Simulation summary

Calculations on Ga2AlAs3 (space group P3m1) with WC yield a calculated electronic band gap of 0.65 eV.

With HSE06 hybrid DFT, we obtain for Sc3TiN4 (space group Cmmm) a calculated electronic band gap of 0.00 eV.

With DFT-LDA, we obtain for GaCl2I (space group P-1, No. 2) a calculated electronic band gap of 3.09 eV.

Calculations on Ca2VO3 (space group Immm, No. 71) (-1.6% axial strain in the [010] direction) with HISS yield a calculated electronic band gap of 4.55 eV.

Calculations on ordered Ge0.625Si0.375 (space group Cm, No. 8) (under biaxial strain of -2% in the (010) plane) with GFN1-xTB (tight binding) (remark: doubtful: the gap is so narrow that the bands may be crossed or inverted) yield a calculated electronic band gap of 0.03 eV.

Calculations on NaLiSe (space group F-43m, No. 216) with sX-LDA yield a calculated electronic band gap of 2.99 eV.

Calculations on Cu2Sb-type MnAlGe (space group P4/nmm) with vdW-DF-cx yield a calculated electronic band gap of 0.00 eV. In the lab, it shows a band gap of 0 eV (metallic, no gap).

With vdW-DF-cx, we obtain for ordered AlP0.75As0.25 (space group R3m, No. 160) (at 8 GPa) a calculated electronic band gap of 1.08 eV.